Simulation summary

According to LDA, ScGa2 (P6/mmm) has a density of states within about 0.4 eV of the Fermi level of 0.414 states/eV per atom.
At the LDA level, an isolated sheet of CrSCl (two monolayers stacked with a 180° twist, chlorine above chromium) shows a largest spin moment on one atom of 2.752 μB.
At the r2SCAN level, orthorhombic GaAgSeS (Pmm2) (1/1 SL) (remark: doubtful) shows a hole mass (harmonic mean over directions) of 0.264 m_e.
At the PET-OMat-S (machine-learned potential) level, rhombohedral Sr$_2$SbBr (R-3m) shows a volume of 37.8 Å³ per atom.
At the SevenNet-l3i5 (machine-learned potential) level, VSb (P6/mmm) shows an energy of formation of -0.20 eV per atom.
According to PBEsol, Nb2Pd3Pt3 (Pmmm) (1 + 1 superlattice) has a density of states within about 0.4 eV of the Fermi level of 0.515 states/eV per atom.
At the PET-OMAD-S (machine-learned potential) level, monoclinic Ca$_3$Ba$_3$S$_5$ (C2/m) (2/2 SL) shows an energy of formation of -1.89 eV per atom.
According to r2SCAN, monoclinic Pt$_2$Ir$_2$PdV (C2/m) (1/1 SL) has a computed band gap of 0.00 eV.
According to r2SCAN, rock-salt TaC has a computed band gap of 0.00 eV.
According to MACE-MPA-0 (machine-learned potential), trigonal NbTiC (P-3m1) (2/2 SL) has an energy of formation of -0.60 eV per atom.
According to PBEsol+D3(BJ), CsBiTe2 (R3m) has a mean electron mass of 0.14 electron masses.
According to r2SCAN, tetragonal LiBSe$_2$ (I-42d) has a median energy of the optical transitions of 6.385 eV.
According to PBEsol, orthorhombic Eu$_2$Ca$_2$As$_2$O (Cmm2) (2/2 SL) has an energy of formation of -1.72 eV per atom.
According to PET-MAD-S 1.6 (machine-learned potential), monoclinic Al$_2$Si$_2$SbP (Pm) (1/1 SL) has an energy of formation of -0.21 eV per atom.
According to HSE06, Ba2ZrTiO6 (P4/mmm) (1 + 1 superlattice) has a computed band gap of 3.33 eV. Measurements on Ba2ZrTiO6 (alloy, Pm-3m) find a band gap of 3.3 eV (diffuse reflectance).
At the PBEsol level, tetragonal ZnAg$_2$GeTe$_4$ (I-4) shows a volume of 29.6 Å³ per atom.
At the r²SCAN+D3(BJ) level, Lu2H2ClI3 (P3m1) shows a hole mass (harmonic mean over directions) of 1.078 m_e.
According to OFR2, tetragonal Pb$_2$Ga$_2$KCs (P4mm) (remark: doubtful: it includes the strain energy of another functional's geometry) has an energy of formation of -0.17 eV per atom.
At the r2SCAN level, orthorhombic Al$_2$Pt$_2$Rh (Cmmm) shows a density of states within about 0.4 eV of the Fermi level of 0.253 states/eV per atom.
At the LDA level, cubic ZnTi$_3$ (Pm-3m) (remark: doubtful: it includes the strain energy of another functional's geometry) shows an energy of formation of -0.13 eV per atom.
At the MACE-MPA-0 (machine-learned potential) level, rhombohedral InAlRh$_2$ (R-3m) (2/2 SL) shows a shear modulus (Hill average) of 60.12 GPa, a Young's modulus (Hill average) of 160.7 GPa, a Poisson's ratio (Hill average) of 0.337, a longitudinal speed of sound in a polycrystal of 5.093 km/s, a transverse speed of sound in a polycrystal of 2.527 km/s and an elastic Debye temperature of 339.9 K.
According to r2SCAN, trigonal Bi$_2$HgAgSr$_2$ (P3m1) (2/2 SL) has a density of states within about 0.4 eV of the Fermi level of 0.221 states/eV per atom, a shear modulus (Hill average) of 17.89 GPa, a Young's modulus (Hill average) of 46.29 GPa, a Poisson's ratio (Hill average) of 0.294, a longitudinal speed of sound in a polycrystal of 2.792 km/s and a transverse speed of sound in a polycrystal of 1.508 km/s.
At the r2SCAN level, tetragonal Ni$_2$PtFe (I-4m2) shows a net moment of 1.24 μB per atom.
At the r2SCAN level, trigonal GaInFe$_4$ (P-3m1) (1/1 SL) shows a longitudinal speed of sound in a polycrystal of 5.137 km/s, a transverse speed of sound in a polycrystal of 2.628 km/s and an elastic Debye temperature of 367.6 K.